## 1T-SnSe2 (P-3m1)
r2SCAN+rVV10 results
average volume per atom: 26 Å³/atom
experimental value: volume = 25.73 Å³/atom (diffraction)

## HfZrGeSiO8 (I-4), (001) biaxial strain, ε = +0.8%
DFT (PBE) results
perpendicular strain ε⊥ along the (001) normal: -0.713 %

## ZrN (P63/mmc)
DFT (PBEsol) results
average volume per atom: 12 Å³/atom
experimental value: ZrN (Fm-3m): volume = 11.99 Å³/atom (diffraction)

## MgZnF4 (Cmmm), -0.8% [010] uniaxial strain
DFT-LDA results
a-axis lattice constant: 6.473 angstrom
lattice parameter b: 6.454 angstrom
cell parameter along the c axis: 3.059 angstrom
ρ: 4.306 g/cc
mean NN distance: 1.959 angstrom
smallest first-neighbour distance of magnesium: 1.939 angstrom